r2SCAN gives MnNi2 (Cmmm) a volume of 11.5 Å³/atom.

r2SCAN gives orthorhombic AsH2KO4 a volume of 13.1 Å³/atom.

r2SCAN predicts that columbite MnNb2O6 has a volume of 11.7 Å³/atom. When it is measured, the volume is 11.73 Å³/atom (diffraction).

rev-vdW-DF2 gives Sr2Bi2S5 (P-3m1) a volume of 26.6 Å³/atom.

HSE06 predicts that ludwigite (BFeMg2O5) has a volume of 9.5 Å³/atom.

r2SCAN gives La3N6Nb2 (I4/mmm) a volume of 15.2 Å³/atom. Measurements on La3N6Nb2 (I4/mmm) find a volume of 15.17 Å³/atom (155 K, diffraction).

r2SCAN predicts that KLiCdO2 (C2/m) has a volume of 15.2 Å³/atom.

r2SCAN gives CaCo5As3 (Cmcm) a volume of 14.3 Å³/atom.

r2SCAN gives B20 MnSi (P213) a volume of 11.8 Å³/atom. In experiments on MnSi (P213), the volume is 11.82 Å³/atom (diffraction).

r2SCAN gives C2NbTa (R-3m) a volume of 11.2 Å³/atom.

r2SCAN gives rock-salt LaS (Fm-3m) a volume of 25.5 Å³/atom. Experimentally, it has a volume of 24.24 Å³/atom (diffraction).

r2SCAN gives B2 AlSc a volume of 19.1 Å³/atom.

r2SCAN predicts that Au3LaSr (Cmcm) has a volume of 26.4 Å³/atom.

r2SCAN gives Ca2IrO6Ru (P21/c) a volume of 11.4 Å³/atom.

r2SCAN gives AlFe2Tb (P-3m1) a volume of 16.9 Å³/atom.

r²SCAN+rVV10 gives AgF6P (Fm-3m) a volume of 16.5 Å³/atom.

HSEsol gives AuBi2Na2 (C2/m) a volume of 27.7 Å³/atom.

r2SCAN gives CuSi4Ti2 (Cmcm) a volume of 13.8 Å³/atom.

r2SCAN gives AlCoFe2 (F-43m) a volume of 11.7 Å³/atom.

r2SCAN predicts that L12 PdCu3 (Pm-3m) has a volume of 12.4 Å³/atom. In experiments on it, the volume is 12.56 Å³/atom (diffraction).

r²SCAN+rVV10 gives La2ZnSb4 (P-4m2) a volume of 28.4 Å³/atom.

r²SCAN+rVV10 predicts that monoclinic Br6K2Te (P21/c) has a volume of 33.0 Å³/atom. In experiments on it, the volume is 33.61 Å³/atom (diffraction).

r²SCAN+rVV10 predicts that kolbeckite (ScPO4·2H2O) has a volume of 10.2 Å³/atom. Measurements on ScPO4·2H2O (P21/c) find a volume of 10.27 Å³/atom (293 K, diffraction).

r2SCAN predicts that tetragonal tungsten bronze Ba3Nb5O15 has a volume of 13.8 Å³/atom.